Calculated properties

Formula  Symmetry  Case  Method  Calculated energy gap [eV]  experimental value
TaWO4  Cmmm  (010) surface, 3.5 Å film  r²SCAN  0.0  -
(001) YNbO$_4$ surface  P2/c  t$_{film}$ = 10.5 Å  AM05  3.4  bulk YNbO4 (monoclinic fergusonite, C2/c): band gap = 4.56 eV (powder, 300 K, diffuse reflectance)
LaYC$_2$I$_2$  Cm  -  optB88-vdW  0.0  -
B2NP  P3m1  (11-20) surface, 4.3 Å film  HSE06  1.1  -
(0001) Sr$_3$GaN$_3$ surface  P6$_3$/m  t$_{film}$ = 13.4 Å  HSE06@PBE  1.6  -
Al3PAs2  Imm2  -  GGA-PBEsol  1.3  -
In$_2$Ga$_3$P$_5$  Cm  -  r²SCAN  1.4  Ga0.6In0.4P (alloy, F-43m): band gap = 1.85 eV (approximate; 30-35 nm film made by In ion implantation of GaP(111) and annealing)
(110) TiSnS$_4$ surface  Imma  t$_{film}$ = 10.0 Å  HSE03  1.5  -
CdZnTe$_2$  P$\bar{4}$m2  -  HSE06  1.6  -
(11$\bar{2}$0) wurtzite SiGe surface  P6$_3$mc  H-passivated thin film, t = 9.9 Å  GGA-PBE  1.4  Si0.5Ge0.5 (alloy, amorphous): optical gap = 1.45 eV (film, hydrogenated a-Si,Ge:H, about 50 at.% Ge, glow discharge, Tauc plot)
B2 PtAl  Pm-3m  (110) surface, 17.3 Å film  LDA  0.0  bulk PtAl (cubic chiral B20 (FeSi type), P213): band gap = 0 eV (metallic, no gap)
NaFeO2  R-3m  (11-20) surface, 5.7 Å film  RPBE  0.0  -
W$_2$SSe$_3$  P2/m  nanosheet, 2-layer-thick film  HSE06@PBE  1.8  -
cubic Ag$_2$O  -  -  HSE06  1.2  band gap = 1.2 eV
(100) Hf$_4$AgCu surface  C2/m  t$_{film}$ = 11.3 Å  LDA  0.0  -
wurtzite ZnTe  P6$_3$mc  -  GGA-PBEsol  1.3  ZnTe (P63mc): band gap = 2.3 eV (nanostructure, micro-photoluminescence of single nanowires at room temperature)
(11$\bar{2}$0) MgZn$_2$S$_2$Se surface  P3m1  t$_{film}$ = 4.0 Å  HSE06@PBE  3.8  -
In$_2$SeS  P2$_1$/m  -  PBE+D3(BJ)  0.7  -
W$_2$MoTeS$_2$Se$_3$  -  nanosheet  HSE03  2.0  -
Hg$_2$TeO$_4$  P2/c  -  HSE06@PBE  1.3  -
Ga2AlAs2Sb  P3m1  (11-20) surface, 10.3 Å film  TPSS  0.7  -
(010) Pb$_5$SnSe$_6$ surface  C2/m  t$_{film}$ = 6.4 Å  MS2  0.0  -
(0001) TaGe$_2$ surface  P6$_2$22  t$_{film}$ = 9.1 Å  vdW-DF-cx  0.0  bulk TaGe2 (C40, P6222): band gap = 0 eV (a metal, no gap)
WMo$_2$C$_3$  Cm  -  r²SCAN  0.0  -
(111) fluorite-type Al$_2$Cu surface  -  t$_{film}$ = 16.5 Å  WC  0.0  bulk Al2Cu (Al2Cu type, I4/mcm): band gap = 0 eV (a metal, no gap)
hcp Ni  P63/mmc  (0001) surface, 12.1 Å film  r²SCAN  0.0  bulk Ni (phase not stated): band gap = 0 eV (a metal, no gap)
CuNbO3  C2/m  (100) surface, 7.6 Å film  GGA-PBE  1.4  bulk CuNbO3 (phase not stated): band gap = 2.0 eV (approximate)
FeVO3  R3c  -  r²SCAN  0.0  -
Sc3InN4  P4/mmm  (110) surface, 11.4 Å film  LDA  0.8  -
wurtzite InSb  P63mc  (10-10) surface, 4.1 Å film  GGA-PBE  1.1  bulk InSb (sphalerite, F-43m): band gap = 0.18 eV (at Γ)
Se  C2  -  rSCAN  1.1  Se (grey (trigonal), P3121): band gap = 1.8 eV
(11$\bar{2}$0) ZnAl surface  R$\bar{3}$m  t$_{film}$ = 5.7 Å  GGA-PBE  0.0  -